| compound | symmetry | case | method | remark | result | experiment |
|---|---|---|---|---|---|---|
| Ba2CdB2O6 | R-3m | - | vdW-DF-cx | - | C44 -2.95 GPa | - |
| Sr2Pd4ZnSi3 | P-4m2 | - | SevenNet-0 (machine-learned potential) | - | C44 24.81 GPa; Poisson's ratio (Hill) 0.396; polycrystalline longitudinal elastic wave velocity v_l 4.308 km s⁻¹; S-wave velocity of the polycrystalline material 1.791 km s⁻¹; Debye temperature Θ_D from the average sound velocity 225.8 K | - |
| MgCeNi2P2 | P-3m1 | - | SevenNet-l3i5 (machine-learned potential) | - | C44 52.94 GPa; Poisson's ratio (Hill) 0.343; polycrystalline longitudinal elastic wave velocity v_l 5.630 km s⁻¹; S-wave velocity of the polycrystalline material 2.753 km s⁻¹; Debye temperature Θ_D from the average sound velocity 369.1 K | - |
| Ba2In | P-62m | - | PET-OMAD-S (machine-learned potential) | - | C44 11.38 GPa; Poisson's ratio (Hill) 0.358; polycrystalline longitudinal elastic wave velocity v_l 2.182 km s⁻¹; S-wave velocity of the polycrystalline material 1.026 km s⁻¹; Debye temperature Θ_D from the average sound velocity 97.77 K | - |
| Mg2Ga2Te2Se3 | P-3m1 | - | LDA | - | C44 13.32 GPa; Poisson's ratio (Hill) 0.337 | - |
| CoNi2Cu2 | P-3m1 | - | MACE-MPA-0 (machine-learned potential) | - | C44 63.37 GPa; Poisson's ratio (Hill) 0.309; polycrystalline longitudinal elastic wave velocity v_l 5.644 km s⁻¹; S-wave velocity of the polycrystalline material 2.965 km s⁻¹; Debye temperature Θ_D from the average sound velocity 439.2 K | - |
| Nb4LiAlC2 | P-6m2 | - | PET-OMat-S (machine-learned potential) | - | C44 33.64 GPa; Poisson's ratio (Hill) 0.241; polycrystalline longitudinal elastic wave velocity v_l 5.275 km s⁻¹; S-wave velocity of the polycrystalline material 3.083 km s⁻¹; Debye temperature Θ_D from the average sound velocity 409.2 K | - |
| Mn2IrCo2PdGa2 | P-4m2 | - | SevenNet-l3i5 (machine-learned potential) | - | C44 63.99 GPa; Poisson's ratio (Hill) 0.441; polycrystalline longitudinal elastic wave velocity v_l 4.527 km s⁻¹; S-wave velocity of the polycrystalline material 1.467 km s⁻¹; Debye temperature Θ_D from the average sound velocity 209.9 K | - |
| Ag2FeCuP2O8 | P-4 | lattice fixed to that of Ag2FeCuAs2O8 | PBEsol | - | C44 26.04 GPa; largest local magnetic moment (spin contribution) 3.564 Bohr magnetons; Poisson's ratio (Hill) 0.284; polycrystalline longitudinal elastic wave velocity v_l 4.140 km s⁻¹; S-wave velocity of the polycrystalline material 2.274 km s⁻¹; Debye temperature Θ_D from the average sound velocity 315.2 K | - |
| Hf6VCrMn8 | I4/mmm | on the lattice of Ti6VCrMn8 | PET-OMat-S (machine-learned potential) | - | C44 63.56 GPa; Poisson's ratio (Hill) 0.363; polycrystalline longitudinal elastic wave velocity v_l 5.570 km s⁻¹; S-wave velocity of the polycrystalline material 2.586 km s⁻¹; Debye temperature Θ_D from the average sound velocity 370.5 K | - |
| FeIr4AgGa2 | P4/mmm | - | MACE-MPA-0 (machine-learned potential) | doubtful: it relaxed to a cell whose proportions differ from the given one's by over 8% | C44 93.62 GPa; Poisson's ratio (Hill) 0.389; polycrystalline longitudinal elastic wave velocity v_l 4.415 km s⁻¹; S-wave velocity of the polycrystalline material 1.881 km s⁻¹; Debye temperature Θ_D from the average sound velocity 258.9 K | - |
| Sc3FeN | Pm-3m | - | PBEsol | - | C44 68.26 GPa; largest local magnetic moment (spin contribution) 2.154 Bohr magnetons; Poisson's ratio (Hill) 0.255; polycrystalline longitudinal elastic wave velocity v_l 6.833 km s⁻¹; S-wave velocity of the polycrystalline material 3.917 km s⁻¹; Debye temperature Θ_D from the average sound velocity 513.2 K | - |
| Pb3SnMgTe5 | R3m | - | MACE-MPA-0 (machine-learned potential) | - | C44 29.57 GPa; Poisson's ratio (Hill) 0.279; polycrystalline longitudinal elastic wave velocity v_l 3.072 km s⁻¹; S-wave velocity of the polycrystalline material 1.701 km s⁻¹; Debye temperature Θ_D from the average sound velocity 175.6 K | - |
| B3Al3As2Sb4 | P3m1 | - | PET-OMAD-S (machine-learned potential) | - | C44 25.80 GPa; Poisson's ratio (Hill) 0.322; calculated Vickers hardness (empirical relation) 4.057 GPa; polycrystalline longitudinal elastic wave velocity v_l 4.587 km s⁻¹; S-wave velocity of the polycrystalline material 2.350 km s⁻¹; Debye temperature Θ_D from the average sound velocity 282.5 K | - |
| MoCo2Al | Fm-3m | - | PBEsol | - | C44 129.8 GPa; largest local magnetic moment (spin contribution) 1.053 Bohr magnetons; Poisson's ratio (Hill) 0.358 | - |
| Pt2Rh3Al5 | P4/mmm | - | MACE-MPA-0 (machine-learned potential) | - | C44 88.67 GPa; Poisson's ratio (Hill) 0.393 | - |
| In6AlSb7 | R3 | - | SevenNet-0+D3(BJ) (machine-learned potential) | - | C44 10.51 GPa; Poisson's ratio (Hill) 0.378; calculated Vickers hardness (empirical relation) 1.746 GPa; polycrystalline longitudinal elastic wave velocity v_l 3.290 km s⁻¹; S-wave velocity of the polycrystalline material 1.458 km s⁻¹; Debye temperature Θ_D from the average sound velocity 150.9 K | - |
| InGa2B2Bi5 | R3m | - | MACE-MPA-0 (machine-learned potential) | - | C44 12.42 GPa; Poisson's ratio (Hill) 0.356; polycrystalline longitudinal elastic wave velocity v_l 2.809 km s⁻¹; S-wave velocity of the polycrystalline material 1.327 km s⁻¹; Debye temperature Θ_D from the average sound velocity 146.0 K | - |
| Fe4CoIn2 | R-3m | - | MACE-MPA-0 (machine-learned potential) | - | C44 42.69 GPa; Poisson's ratio (Hill) 0.330; polycrystalline longitudinal elastic wave velocity v_l 4.912 km s⁻¹; S-wave velocity of the polycrystalline material 2.473 km s⁻¹; Debye temperature Θ_D from the average sound velocity 340.8 K | - |
| FeS | P-6m2 | - | r2SCAN | not the ground state; doubtful | C44 26.16 GPa; Poisson's ratio (Hill) 0.308; polycrystalline longitudinal elastic wave velocity v_l 5.620 km s⁻¹; S-wave velocity of the polycrystalline material 2.959 km s⁻¹; Debye temperature Θ_D from the average sound velocity 397.6 K | FeS (tetragonal anti-PbO type, P4/nmm): Debye temperature 257 K (single crystal, calorimetric, relaxation calorimetry) |
| Ti2Cu2WRu3 | P4mm | - | SevenNet-0 (machine-learned potential) | - | C44 59.42 GPa; Poisson's ratio (Hill) 0.413; polycrystalline longitudinal elastic wave velocity v_l 5.072 km s⁻¹; S-wave velocity of the polycrystalline material 1.954 km s⁻¹; Debye temperature Θ_D from the average sound velocity 271.4 K | - |
| B2 VRu | - | initialized in the P4/mmm phase | PBEsol | - | C44 108.0 GPa; E − E(CsCl-type) 0.00 meV atom⁻¹; Poisson's ratio (Hill) 0.360; polycrystalline longitudinal elastic wave velocity v_l 6.360 km s⁻¹; S-wave velocity of the polycrystalline material 2.970 km s⁻¹; Debye temperature Θ_D from the average sound velocity 422.2 K | - |
| Rb2InAuH6 | I4/mmm | - | PET-MAD-S 1.6 (machine-learned potential) | - | C44 27.70 GPa; Poisson's ratio (Hill) 0.180; polycrystalline longitudinal elastic wave velocity v_l 3.459 km s⁻¹; S-wave velocity of the polycrystalline material 2.160 km s⁻¹; Debye temperature Θ_D from the average sound velocity 288.0 K | - |
| Cd3Zn5S6Se2 | P3m1 | - | PET-MAD-S 1.6 (machine-learned potential) | - | C44 18.24 GPa; Poisson's ratio (Hill) 0.338; polycrystalline longitudinal elastic wave velocity v_l 4.508 km s⁻¹; S-wave velocity of the polycrystalline material 2.232 km s⁻¹; Debye temperature Θ_D from the average sound velocity 264.5 K | - |